Computed values

MnTiCa2O6 in No. 225 was studied in SevenNet-0 (machine-learned potential) (remark: not the ground state), where its shear modulus (Hill average) equals 81.61 GPa, its Young's modulus (Hill average) equals 206.9 GPa, its elastic constant C11 equals 261.4 GPa, its elastic constant C12 equals 91.59 GPa, its elastic constant C44 equals 79.48 GPa and its Poisson's ratio (Hill average) equals 0.267.
Within PET-OMat-S+D3(BJ) (machine-learned potential), HgLu2S4 in No. 227 is found to have a shear modulus (Hill average) of 25.15 GPa, a Young's modulus (Hill average) of 67.47 GPa, an elastic constant C11 of 88.56 GPa, an elastic constant C12 of 61.87 GPa, an elastic constant C44 of 38.40 GPa and a Poisson's ratio (Hill average) of 0.341.
Within PET-OMAD-S (machine-learned potential), ordered GeS0.375Se0.625 in No. 10 is found to have a shear modulus (Hill average) of 33.86 GPa, a Young's modulus (Hill average) of 86.32 GPa, a Poisson's ratio (Hill average) of 0.275, a longitudinal speed of sound in a polycrystal of 4.490 km/s, a transverse speed of sound in a polycrystal of 2.502 km/s and an elastic Debye temperature of 302.7 K.
Within PET-OMAD-S (machine-learned potential), MoWTaAs3 in No. 187 is found to have a shear modulus (Hill average) of 98.65 GPa, a Young's modulus (Hill average) of 252.3 GPa, an elastic constant C11 of 256.0 GPa, an elastic constant C12 of 110.8 GPa, an elastic constant C13 of 167.4 GPa and an elastic constant C33 of 376.6 GPa.
Within PET-MAD-S 1.6 (machine-learned potential), PtTaSi2 in No. 31 is found to have a shear modulus (Hill average) of 42.66 GPa and a Young's modulus (Hill average) of 117.6 GPa.
wurtzite InN in P63mc was studied in LDA, where its shear modulus (Hill average) equals 55.94 GPa, its Young's modulus (Hill average) equals 148.6 GPa, its elastic constant C11 equals 226.1 GPa, its elastic constant C12 equals 115.2 GPa, its elastic constant C13 equals 94.46 GPa and its elastic constant C33 equals 239.5 GPa. When it is measured, the C12 is 104 GPa (wurtzite, 300 K). When InN (P63mc) is measured, the C11 is 225 GPa (film, grazing-incidence inelastic x-ray scattering), the C13 is 108 GPa (film, grazing-incidence inelastic x-ray scattering) and the C33 is 265 GPa (film, grazing-incidence inelastic x-ray scattering).
ordered Ga0.4Al0.6Sb0.2As0.8 in No. 119 was studied in PET-OMat-S (machine-learned potential), where its shear modulus (Hill average) equals 35.98 GPa, its Young's modulus (Hill average) equals 89.90 GPa, its elastic constant C11 equals 113.7 GPa, its elastic constant C12 equals 22.45 GPa, its elastic constant C13 equals 43.13 GPa and its elastic constant C33 equals 92.74 GPa.
Fe2PtPd in I4/mmm was studied in EAM (force field), where its shear modulus (Hill average) equals 58.07 GPa, its Young's modulus (Hill average) equals 158.0 GPa, its highest zone-centre vibration of the computed cell equals 248.8 cm⁻¹ and its energy relative to the Pmmm order equals 0.870 meV/atom.
Within PET-OMAD-S (machine-learned potential), Zn3Ta in No. 221 is found to have a shear modulus (Hill average) of 74.30 GPa, a Young's modulus (Hill average) of 186.6 GPa, an elastic constant C11 of 202.6 GPa, an elastic constant C12 of 89.74 GPa, an elastic constant C44 of 89.30 GPa and a Poisson's ratio (Hill average) of 0.256.
In3PAsSb in No. 44 was studied in PBEsol, where its shear modulus (Hill average) equals 24.87 GPa, its Young's modulus (Hill average) equals 64.59 GPa, its Poisson's ratio (Hill average) equals 0.298, its Vickers hardness (empirical estimate) equals 3.756 GPa, its longitudinal speed of sound in a polycrystal equals 4.000 km/s and its transverse speed of sound in a polycrystal equals 2.144 km/s.
Within PET-OMAD-S (machine-learned potential), GeHf5N8 in No. 216 is found to have a shear modulus (Hill average) of 98.79 GPa, a Young's modulus (Hill average) of 257.7 GPa, an elastic constant C11 of 336.8 GPa, an elastic constant C12 of 160.7 GPa, an elastic constant C44 of 106.7 GPa and a Poisson's ratio (Hill average) of 0.304.
RhLiO2 in No. 166 (fixed LiCoO2 cell) was studied in PBEsol, where its shear modulus (Hill average) equals 86.15 GPa, its Young's modulus (Hill average) equals 233.0 GPa, its elastic constant C11 equals 403.7 GPa, its elastic constant C12 equals 236.1 GPa and its elastic constant C13 equals 204.5 GPa.
Y2MnCrO6 in P-6m2 was studied in MACE-MPA-0 (machine-learned potential), where its shear modulus (Hill average) equals 61.97 GPa, its Young's modulus (Hill average) equals 164.2 GPa, its elastic constant C11 equals 225.1 GPa, its elastic constant C12 equals 115.7 GPa, its elastic constant C13 equals 126.0 GPa and its elastic constant C33 equals 217.4 GPa.
Within PET-MAD-S 1.6 (machine-learned potential), ordered Cd0.25Zn0.75S in No. 215 is found to have a shear modulus (Hill average) of 27.98 GPa, a Young's modulus (Hill average) of 74.13 GPa, an elastic constant C11 of 93.32 GPa, an elastic constant C12 of 59.04 GPa and an elastic constant C44 of 38.87 GPa.
Within MACE-MPA-0 (machine-learned potential), ordered Cd0.8Zn0.2Te in No. 8 is found to have a shear modulus (Hill average) of 13.30 GPa and a Young's modulus (Hill average) of 35.48 GPa.
Sn6CuNi5 in No. 164 was studied in SevenNet-l3i5 (machine-learned potential), where its shear modulus (Hill average) equals 22.20 GPa, its Young's modulus (Hill average) equals 62.34 GPa, its elastic constant C11 equals 133.4 GPa, its elastic constant C12 equals 118.7 GPa, its elastic constant C13 equals 82.16 GPa and its elastic constant C33 equals 144.1 GPa.